Calculated properties

[PBE] Ga4C (R-3m), neutral C vacancy (4-fold site), 30-atom cell, Ga-rich: ΔEf = 1.85 eV
[HSE06+D3(BJ)] Ca8SCl15 (Cm), middle dopant–dopant configuration (remark: doubtful: the cells may differ in a second way, such as a distortion that only some of them made, so their differences needn't come from the stated change): calculated maximum gap around the Fermi energy = 3.805 eV, calculated E_LUMO − E_HOMO = 3.805 eV
[LDA] β-InSe (P63/mmc), atomically thin sheet, 2-layer stack: E_vac − E_CBM = 4.70 eV; vs observed: InSe (layered, R3m): electron affinity = 4.45 eV (few layers)
[PBE+D3(BJ)] Janus SnSSe, atomically thin sheet, 2-layer stack: cleavage energy Ecl = 0.36 J/m2
[PBE] TaSiC2 (P3m1): D(E) averaged from about 0.4 eV below to about 0.4 eV above EF = 0.410 states/eV per atom
[PBE] C54-TiSi2(001) slab, 6.4 Å thick film: average nearest-neighbour interatomic distance = 2.546 Å, film thickness t from the outermost nuclear positions = 4.327 Å, min. internuclear distance = 2.523 Å
[WC] PdSeS (Pca21) (remark: doubtful): D(E) averaged from about 0.4 eV below to about 0.4 eV above EF = 0.186 states/eV per atom
[PBEsol+D3(BJ)] LaOBiSe2, atomically thin sheet: valence band maximum below the vacuum level = 5.38 eV
[r²SCAN] Na2MoO4 (I41/amd), vanadium replacing molybdenum, substituted fraction x = 1/4: substitution energy = 1.45 eV
[PBEsol] GeSi2N4 (Imma), S substituting for N (next to 1 Ge and 3 Si), 1 in 16: substitution energy = 3.45 eV
[PET-OMAD-S (machine-learned potential)] Hf4SeS3Te4, atomically thin sheet (remark: doubtful: the cell and its end members may not have kept one structure): ΔE_mix vs. isostructural 2D HfSeTe and 2D HfSTe = -0.776 meV per atom
[PBE+D3] InAl3Sb2As2 (C2), S_Sb, substituted fraction x = 1/8 (remark: doubtful): net spin magnetic moment per cell = 0.331 μ_B, largest atomic spin magnetic moment = 0.106 μ_B
[PBEsol] IrWO5(010) slab (Amm2), 9.8 Å thick film: average nearest-neighbour interatomic distance = 1.880 Å, film thickness t from the outermost nuclear positions = 8.444 Å, min. internuclear distance = 1.788 Å
[optB88-vdW] Co4Pt2Ni (C2/m), (100) surface, 8.5 Å film (remark: doubtful: it includes the strain energy of another functional's geometry): specific surface energy = 2.40 J/m2
[MACE-MPA-0+D3(BJ) (machine-learned potential)] 3R-MoS2, atomically thin sheet, 4-layer stack: cleavage energy Ecl = 0.63 J/m2
[PBE] ZnBi2Se4, As_Se (next to 3 Zn) in a sheet, 25% As doping (remark: doubtful): net spin magnetic moment per cell = 0.184 μ_B, largest atomic spin magnetic moment = 0.035 μ_B
[revTPSS] AlTaO4 (C2/c), (010) surface, 15.0 Å film: valence band maximum below the vacuum level = 6.99 eV
[HSE06] rock-salt PbSe (Fm-3m), (110) surface, 8.6 Å film: E_vac − E_CBM = 3.39 eV; vs observed: PbSe (Fm-3m): electron affinity = 4.2 eV
[LDA] chalcopyrite CuAlS2 (I-42d), Si substituting for Al, 1 in 8 (remark: doubtful): net spin magnetic moment per cell = 0.000 μ_B, largest atomic spin magnetic moment = 0.000 μ_B
[PBEsol] Si3CGe2 (Imm2): unit cell dimension a = 3.599 Å, b lattice parameter = 10.94 Å, c-axis length = 5.165 Å, ρ = 3.943 g/cm^3, average nearest-neighbour interatomic distance = 2.078 Å, min. internuclear distance = 1.904 Å
[PBE] SnSi3Ge4 (P3m1), neutral V_Ge (next to 1 Ge and 3 Sn), 32-atom simulation cell, with respect to the elemental phases (remark: doubtful: it includes the strain energy of another functional's geometry): ΔEf = 0.27 eV
[LDA] Sn(0001) slab (P63/mmc), 15.4-Å-thick slab passivated with hydrogen: D(E) averaged from about 0.2 eV below to about 0.2 eV above EF = 0.022 states/eV per atom
[PBEsol] shandite-type Rh3Pb2Se2: unit cell dimension a = 5.718 Å, c-axis length = 14.38 Å; vs observed: a = 5.724 Å (X-ray diffraction)
[PBE] WMoO4 (Cm), atomically thin sheet, 2-layer stack: E_vac − E_CBM = 5.49 eV
[LDA] Li (Im-3m), neutral C_i, 54-atom simulation cell, with respect to the elemental phases (remark: doubtful: it includes the strain energy of another functional's geometry): ΔEf = 1.72 eV
[PBEsol] GeBiSbTe4, neutral V_Te (next to 3 Bi and 3 Ge) in a sheet, periodic cell with 28 atoms (remark: doubtful): valence band maximum below the vacuum level = 4.43 eV
[PBEsol] Li2RhGa (F-43m), Au substituting for Rh, 1 in 8 (remark: doubtful): substitution energy = -0.17 eV
[PBE0@PBE] orthorhombic BaCl2(001) slab (Pnma), 4.7 Å thick film: valence band maximum below the vacuum level = 9.16 eV
[PBEsol] La2ZnTiO6 (R-3), Ba_La, substituted fraction x = 1/6 (remark: doubtful): substitution energy = 3.57 eV
[rev-vdW-DF2] NiTiCl6 (R3): largest atomic spin magnetic moment = 1.388 μ_B
[PET-OMat-S+D3(BJ) (machine-learned potential)] Bi2Sb4Te9 (C2/m): E_f = -0.16 eV per atom
[PBE+D3(BJ)] SnO (Pmn21), sheet, 1 layer: calculated Eg (direct) = 2.810 eV; vs observed: bulk SnO (P4/nmm): smallest direct gap = 2.27 eV